Simulation summary

| crystal | symmetry | experiment | functional | result |
|---|---|---|---|---|
| scandium oxide | P63/mmc | Sc2O3 (Ia-3): shear modulus = 90.5 GPa (on a polycrystal), Young's modulus = 241.24 GPa (ceramic, transparent, low porosity) | DFT (PBEsol) | shear modulus (Hill average) 69.42 GPa; Young's modulus (Hill average) 183.8 GPa; elastic constant C11 285.2 GPa; elastic constant C12 179.1 GPa; elastic constant C13 103.4 GPa |
| La4Ga3FeO12 | P-1 | - | DFT (PBEsol) | shear modulus (Hill average) 79.45 GPa; Young's modulus (Hill average) 206.6 GPa; largest spin moment on one atom 3.853 μB; Poisson's ratio (Hill average) 0.300; longitudinal speed of sound in a polycrystal 6.254 km/s; transverse speed of sound in a polycrystal 3.343 km/s |
| ordered GeZnS0.5Te1.5 | P4/mmm | - | SevenNet-0 (machine-learned potential) | shear modulus (Hill average) 26.27 GPa; Young's modulus (Hill average) 66.67 GPa; elastic constant C11 85.75 GPa; elastic constant C12 44.00 GPa; elastic constant C13 19.58 GPa; elastic constant C33 95.63 GPa |
| Cd2 In1 Li1 Te4 | I-42m | - | DFT (r2SCAN) | shear modulus (Hill average) 13.11 GPa; Young's modulus (Hill average) 34.70 GPa; elastic constant C11 42.77 GPa; elastic constant C12 26.41 GPa; elastic constant C13 27.93 GPa |
| Cd1 Cu2 Ge1 S2 Se2 | C2 | - | MACE-MPA-0 (machine-learned potential) | shear modulus (Hill average) 21.78 GPa; Young's modulus (Hill average) 58.16 GPa; Poisson's ratio (Hill average) 0.335; longitudinal speed of sound in a polycrystal 4.186 km/s; transverse speed of sound in a polycrystal 2.084 km/s; elastic Debye temperature 248.0 K |
| Co1 Ga2 Hg1 Sr1 | P4/mmm | - | MACE-MPA-0 (machine-learned potential) | shear modulus (Hill average) 31.78 GPa; Young's modulus (Hill average) 82.01 GPa; elastic constant C11 163.7 GPa; elastic constant C12 21.41 GPa; elastic constant C13 14.96 GPa; elastic constant C33 157.5 GPa |
| Ag1 Mn1 Se2 | R3m | - | SevenNet-l3i5 (machine-learned potential) | shear modulus (Hill average) 11.57 GPa; Young's modulus (Hill average) 32.65 GPa; elastic constant C11 74.04 GPa; elastic constant C12 45.38 GPa; elastic constant C13 52.97 GPa; elastic constant C33 119.6 GPa |
| As4 Cd1 Ga2 Pb1 | I-42m | - | DFT (r2SCAN) | shear modulus (Hill average) 30.73 GPa; Young's modulus (Hill average) 78.53 GPa; elastic constant C11 85.72 GPa; elastic constant C12 45.73 GPa; elastic constant C13 44.64 GPa; elastic constant C33 88.49 GPa |